First-principles data

Formula & Space group & Case & Theory & Result & experiment \\
\hline
Ba$_{2}$SeH$_{2}$ & #164 & under 8 GPa pressure & r²SCAN & lattice constant a 4.306 Å; lattice constant c 7.169 Å; density 5.131 g/cm³; mean distance to the nearest neighbour 2.675 Å & - \\
Pt$_{3}$SeS$_{3}$Te$_{2}$ & #156 & +1.2% isotropic strain within the (0001) plane & r²SCAN+D3(BJ) & lattice constant a 3.803 Å; lattice constant c 14.72 Å; density 9.146 g/cm³; mean distance to the nearest neighbour 2.522 Å; shortest distance from Te to its first shell of neighbours 2.618 Å; longest distance from Te to its first shell of neighbours 2.618 Å & - \\
CdHgS2 & R3m & - & HSE06 & lattice constant a 4.177 Å; lattice constant c 40.87 Å; density 6.085 g/cm³; mean distance to the nearest neighbour 2.555 Å; shortest distance from Cd to its first shell of neighbours 2.550 Å; longest distance from Cd to its first shell of neighbours 2.553 Å & - \\
MoCo$_{2}$ & #63 & under 15 GPa pressure & r²SCAN & lattice constant a 2.554 Å; lattice constant b 13.04 Å; lattice constant c 4.037 Å; density 10.56 g/cm³; mean distance to the nearest neighbour 2.483 Å; shortest distance from Mo to its first shell of neighbours 2.478 Å & - \\
InTe & Fm-3m & - & r²SCAN & lattice constant a 6.232 Å; density 6.654 g/cm³; mean distance to the nearest neighbour 3.116 Å & a = 6.154 Å; InTe (tetragonal, I4/mcm): density = 6.29 g/cm³ \\
Zr2SSe2Te & Cm & -1.5% uniaxial strain along [010] & r²SCAN+D3(BJ) & lattice constant a 14.38 Å; lattice constant b 3.744 Å; lattice constant c 6.601 Å; density 5.242 g/cm³; mean distance to the nearest neighbour 2.655 Å; shortest distance from Zr to its first shell of neighbours 2.554 Å & - \\
ordered ZnS$_{0.75}$Te$_{0.25}$ & #8 & - & r²SCAN & lattice constant a 14.61 Å; lattice constant b 3.944 Å; lattice constant c 6.804 Å; density 4.644 g/cm³; mean distance to the nearest neighbour 2.376 Å; β of the conventional cell 117.7 ° & - \\
ordered Ga$_{0.875}$Al$_{0.125}$N & #156 & - & r²SCAN & lattice constant a 3.173 Å; lattice constant c 20.64 Å; density 5.784 g/cm³; mean distance to the nearest neighbour 1.934 Å & - \\
Hf3Se3S2Te & P1 & - & r²SCAN+rVV10 & lattice constant a 6.485 Å; lattice constant b 6.486 Å; lattice constant c 7.309 Å; density 6.933 g/cm³; mean distance to the nearest neighbour 2.617 Å & - \\
CsAuS & #63 & - & r²SCAN & lattice constant a 7.042 Å; lattice constant b 8.512 Å; lattice constant c 6.801 Å; density 5.897 g/cm³; mean distance to the nearest neighbour 2.733 Å & - \\
KRhTe$_{2}$ & #166 & - & r²SCAN & lattice constant a 4.107 Å; lattice constant c 23.15 Å; density 5.853 g/cm³; mean distance to the nearest neighbour 2.899 Å & - \\
FeAl$_{2}$Si & #194 & - & PBEsol & lattice constant a 3.978 Å; lattice constant c 7.659 Å; density 4.363 g/cm³; mean distance to the nearest neighbour 2.413 Å & - \\
CsIO$_{3}$ & #160 & - & r²SCAN & lattice constant a 6.632 Å; lattice constant c 8.116 Å; density 4.960 g/cm³; mean distance to the nearest neighbour 2.096 Å & a = 6.605, c = 8.087 Å (296 K, diffraction); CsIO3 (cubic, Pm-3m): density = 4.85 g/cm³ \\
ordered Ti$_{0.25}$Zr$_{0.75}$S$_{0.25}$Se$_{1.75}$ & #156 & +1% isotropic strain within the (0001) plane & HSE06+D3 & lattice constant a 3.744 Å; lattice constant c 24.83 Å; density 4.995 g/cm³; mean distance to the nearest neighbour 2.637 Å; shortest distance from Se to its first shell of neighbours 2.589 Å; longest distance from Se to its first shell of neighbours 2.691 Å & - \\
MgCd$_{2}$O$_{3}$ & #164 & - & r²SCAN & lattice constant a 3.202 Å; lattice constant c 8.027 Å; density 6.923 g/cm³; mean distance to the nearest neighbour 2.249 Å & - \\
BaCdGa3 & F222 & - & r²SCAN & lattice constant a 6.544 Å; lattice constant b 6.524 Å; lattice constant c 11.11 Å; density 6.428 g/cm³; mean distance to the nearest neighbour 2.837 Å; mean distance from Cd to its 4 nearest neighbours 2.744 Å & - \\
Ti$_{2}$PtNiAl$_{2}$ & #187 & - & r²SCAN & lattice constant a 4.337 Å; lattice constant c 5.371 Å; density 7.658 g/cm³; mean distance to the nearest neighbour 2.546 Å & - \\
B2PAs & P-4m2 & at 12 GPa & r²SCAN & lattice constant a 3.219 Å; lattice constant c 4.558 Å; density 4.483 g/cm³; mean distance to the nearest neighbour 1.955 Å; shortest distance from As to its first shell of neighbours 2.008 Å; longest distance from As to its first shell of neighbours 2.008 Å & - \\
Cs4H4TeSSe2 & Cm & - & r²SCAN & lattice constant a 9.857 Å; lattice constant b 11.59 Å; lattice constant c 8.126 Å; density 3.356 g/cm³; mean distance to the nearest neighbour 2.113 Å; β of the conventional cell 114.5 ° & - \\
Si$_{2}$CGe & #156 & - & r²SCAN & lattice constant a 3.459 Å; lattice constant c 17.64 Å; density 3.838 g/cm³; mean distance to the nearest neighbour 2.052 Å & - \\
2H-AlN & - & -1% strain applied along the [0001] axis & r²SCAN & lattice constant a 3.111 Å; lattice constant c 4.926 Å; density 3.297 g/cm³; mean distance to the nearest neighbour 1.885 Å; shortest distance from N to its first shell of neighbours 1.885 Å; longest distance from N to its first shell of neighbours 1.891 Å & unstrained AlN (P63mc): density = 3.3 g/cm³ (ceramic, AlN > 97%); unstrained AlN (wurtzite, P63mc): a = 3.112, c = 4.981 Å \\
Cd2Hg3STe4 & Cm & -0.8% uniaxial strain along [010] & r²SCAN & lattice constant a 23.68 Å; lattice constant b 4.523 Å; lattice constant c 6.440 Å; density 6.847 g/cm³; mean distance to the nearest neighbour 2.721 Å; shortest distance from Cd to its first shell of neighbours 2.546 Å & - \\
TaIrRhZn & #119 & - & r²SCAN & lattice constant a 4.102 Å; lattice constant c 6.973 Å; density 15.32 g/cm³; mean distance to the nearest neighbour 2.692 Å & - \\
Al$_{3}$P$_{2}$As & #119 & +0.5% isotropic strain within the (110) plane & PBEsol & lattice constant a 3.918 Å; lattice constant c 16.69 Å; density 2.823 g/cm³; mean distance to the nearest neighbour 2.393 Å; shortest distance from Al to its first shell of neighbours 2.383 Å; longest distance from Al to its first shell of neighbours 2.442 Å & - \\